Calculated properties

SnGeSe$_{2}$S$_{2}$ (P2/m) by r2SCAN+D3(BJ) -> mean electron effective mass 0.44 m_e
(100)-oriented Ag$_{2}$Se surface (Cmcm), t$_{film}$ = 4.5 Å by LDA -> calculated smallest direct gap 1.792 eV; vs experiment: bulk Ag2Se (P212121): band gap 0.2 eV (polycrystal)
(11$\bar{2}$0)-oriented TaGe$_{2}$Sb surface (R3m), t$_{film}$ = 7.3 Å by PBEsol -> calculated band gap 0.0 eV
WO$_{3}$ (P$\bar{4}$2$_{1}$m), N-for-O substitution (N$_{\mathrm{O}}$) (next to 1 W), 4.17% N-doped by HSE06 -> net spin moment of the cell 1 μB, largest spin moment on one atom 0.540 μB
(11$\bar{2}$0)-oriented InGaAlP$_{3}$ surface (P3m1), t$_{film}$ = 5.9 Å by PBEsol -> electron affinity 5.0 eV
TiCoNiAl (P4mm) by PBEsol -> lowest optical phonon at the zone centre (negative if imaginary) 158.8 cm⁻¹
TiGeSi$_{2}$O$_{8}$ (C2) by PBEsol+U -> hole mass (harmonic mean over directions) 2.574 m_e
(100)-oriented AgCuAu$_{2}$Sn$_{2}$ surface (Immm), t$_{film}$ = 4.0 Å by PBE -> mean distance to the nearest neighbour 2.717 Å, distance between the film's outermost nuclei 3.531 Å, shortest distance between two atoms 2.672 Å
(100)-oriented BPS$_{4}$ surface (I$\bar{4}$), t$_{film}$ = 13.2 Å by revTPSS -> ionization energy 5.6 eV
Cd3ZnS2Se2 (Cm), (010) surface, 6.2 Å film by PBEsol -> electron affinity 4.0 eV
TiN (I4/mmm) by r²SCAN -> density of states within about 0.4 eV of the Fermi level 0.396 states/eV per atom
TeSe (P3$_{2}$21) by PBE+D3(BJ) -> lattice constant a 4.169 Å, lattice constant c 11.13 Å
W$_{2}$Se$_{3}$S (Cm) by LDA (remark: doubtful: it includes the strain energy of another functional's geometry) -> formation energy -0.7 eV/atom
(001)-oriented CoNiSi$_{4}$ surface (C2/m), t$_{film}$ = 6.4 Å by LDA -> surface energy 2.1 J/m2
(11$\bar{2}$0)-oriented HgZnSSe surface (P3m1), t$_{film}$ = 8.1 Å by PBEsol -> electron affinity 4.4 eV
24H-CdI$_{2}$, 2D form, 4-layer slab by SCAN -> electron affinity 3.9 eV
paraelectric SbSI (Pnma), Si substituting for Sb, 1 in 8 by rev-vdW-DF2 -> calculated gap between filled and empty levels 0.353 eV
Zr4CN (Cmmm), (100) surface, 7.6 Å film by PBEsol -> density of states within about 0.2 eV of the Fermi level 0.763 states/eV per atom
NbPSe (Immm), (100) surface, 6.9 Å film by PBEsol -> work function 4.8 eV
(11$\bar{2}$0)-oriented GePbCSn surface (R3m), t$_{film}$ = 8.1 Å by PBEsol -> mean distance to the nearest neighbour 2.295 Å, distance between the film's outermost nuclei 7.356 Å, shortest distance between two atoms 2.101 Å
TaS$_{2}$, Sb-for-Ta substitution (Sb$_{\mathrm{Ta}}$) in a sheet, site fraction 1/12 by r²SCAN (remark: doubtful: it includes the strain energy of another functional's geometry) -> substitution energy 3.1 eV
(11$\bar{2}$0)-oriented TaMoC$_{2}$ surface (P$\bar{6}$m2), t$_{film}$ = 5.9 Å by PBEsol -> surface energy 3.3 J/m2
MgZn$_{3}$Sn$_{2}$O$_{8}$ (Pm) by r²SCAN (remark: doubtful: it includes the strain energy of another functional's geometry) -> energy of mixing from Mg2SnO4 and Zn2SnO4 in the Pbam structure 7.699 meV/atom
(11$\bar{2}$0)-oriented AgAl surface (P$\bar{6}$m2), t$_{film}$ = 4.4 Å by PBE -> surface energy 1.0 J/m2